Computed values

1. MgZnGe2O6 (space group C2/c), on the lattice of MgZnSi2O6: HSE06 theoretical band gap 4.8 eV
2. SnSi6C3 (space group Cm): PBE D(E) averaged from about 0.2 eV below to about 0.2 eV above E_F 0.211 states/eV per atom
3. Mn5CdS (space group P4/mmm): r2SCAN D(E) averaged from about 0.4 eV below to about 0.4 eV above E_F 0.598 states/eV per atom, maximum spin magnetic moment on a single atom 3.762 μB
4. antifluorite Li2Se: PBE+D3 direction-averaged hole mass m_h (harmonic mean) 0.567 m0
5. HfSnGe2O8 (space group Cmmm): HSE06 theoretical direct gap E_g,dir 3.637 eV
6. BiFeO3 (space group P4mm): PBE maximum spin magnetic moment on a single atom 3.939 μB; vs measured: BiFeO3 (rhombohedrally distorted perovskite, R3c): ordered moment = 4.11 μB (single crystal, for Fe)
7. MgSO4 (space group Cmcm): PBEsol (remark: without LO-TO splitting) maximum zone-center phonon frequency (no LO-TO splitting) 1183 cm^-1; vs measured: MgSO4 (Pnma): highest zone-centre phonon = 1256 cm⁻¹ (powder, Raman spectroscopy)
8. PtCoGeSi (space group Pmc2_1), ε_[100] = -4.5%, uniaxial: PBE theoretical band gap 0.0 eV